monoclinic In₂Ga₂S₃Te [Cm, monoclinic] by PET-OMAD-S+D3(BJ) (machine-learned potential) => shear modulus (Hill average) 15.11 GPa, Young's modulus (Hill average) 38.87 GPa
HfZrS₃Se, freestanding sheet by LDA => ionization energy 6.08 eV
GaAl3Sb4 [R3m], (11-20) surface, 6.6 Å film by LDA (remark: doubtful: it includes the strain energy of another functional's geometry) => surface energy 0.74 J/m2
monoclinic Fe-Co-Pd compound FeCoPd₄ [Cm, monoclinic] by PBEsol => volume 13.5 Å³/atom
sphalerite zinc selenide, (110) slab, d_slab = 14.2 Å by HSE06@PBE => electron affinity 3.84 eV; vs experiment: electron affinity = 4.12 eV ((110) face, photoemission ionisation energy minus band gap)
cubic Pt (platinum) [Fm-3m, cubic], (110) slab, d_slab = 4.2 Å by PBEsol => work function 5.44 eV; vs experiment: work function = 5.84 eV (single crystal, (110) face, field emission)
monoclinic HfGeSi₄N₈ [Pm, monoclinic], Vac_N⁰ center (site 8 of 8), calculated in a cell of 42 atoms by PBEsol => largest shift of a host atom 0.181 Å
BaHg [Pm-3m] by vdW-DF2 => density of states within about 0.4 eV of the Fermi level 0.692 states/eV per atom
W3MoSe6Te2 [Pm], neutral Se-on-Te antisite (next to 3 W), 24-atom cell by PBEsol => calculated widest gap near the Fermi level 0.770 eV, calculated gap between filled and empty levels 0.770 eV
hexagonal HfMoN₂ (hafnium molybdenum nitride) [P-6m2, hexagonal] by MACE-MPA-0 (machine-learned potential) => formation energy -0.83 eV/atom
orthorhombic Sc₄InN₅ (scandium indium nitride) [Immm, orthorhombic], (010) slab, d_slab = 4.5 Å by r2SCAN => electron affinity 2.50 eV
monoclinic HfSnO₄ (hafnium tin oxide) [P2₁/m, monoclinic], (010) slab, d_slab = 3.5 Å by PBE => surface energy 0.81 J/m2
trigonal ZrSSe [P3m1, trigonal], freestanding sheet, number of layers: 1 by LDA => formation energy -1.46 eV/atom
L12 Pt₃Pb, Oᵢ⁰ center, calculated in a cell of 32 atoms by PBEsol => largest shift of a host atom 0.334 Å
trigonal HfZrCN [P3m1, trigonal], Vac_C⁰ center, 36-atom cell, μi = μi(pure element) by vdW-DF-cx (remark: doubtful: it includes the strain energy of another functional's geometry) => formation energy 0.95 eV
L12 MnPt3 [Pm-3m], (111) surface, 6.7 Å film by PW91 => density of states within about 0.2 eV of the Fermi level 1.021 states/eV per atom, spin polarisation near the Fermi level -5.93 %, largest spin moment on one atom 4.113 μB
trigonal W₄SSe₇ [P3m1, trigonal], Ga_W center (site 1 of 4), sublattice concentration 1/12 by PBE+D3(BJ) => substitution energy 3.60 eV
InGaSeTe [R3m], sheet, 2 layers by PBE+D3 (remark: doubtful) => electron affinity 3.78 eV
monoclinic Pd-Ni compound PdNi₅ [C2/m, monoclinic], (100) slab, d_slab = 18.6 Å by PET-OMat-S (machine-learned potential) => surface energy 2.12 J/m2
Ga₃Al₂Sb₅ (gallium aluminum antimonide), thin film exposing the (11-20) face, film thickness ~9 Å, {110}-oriented with respect to the parent cubic axes by HSE06@PBE => ionization energy 4.94 eV
cubic Sr-Zn compound SrZn₁₃ [Fm-3c, cubic], Ga_Zn center (12-fold site), sublattice concentration 1/26 by PBE => density of states within about 0.4 eV of the Fermi level 0.196 states/eV per atom
antifluorite sodium oxide, (111) slab, d_slab = 19.2 Å by PBE => electron affinity 1.02 eV
WMo3 [P4/mmm], (110) surface, 4.4 Å film by PBEsol => density of states within about 0.2 eV of the Fermi level 1.027 states/eV per atom
orthorhombic VGeO₄ [Cmmm, orthorhombic], (010) slab, d_slab = 6.4 Å by PBE => electron affinity 5.23 eV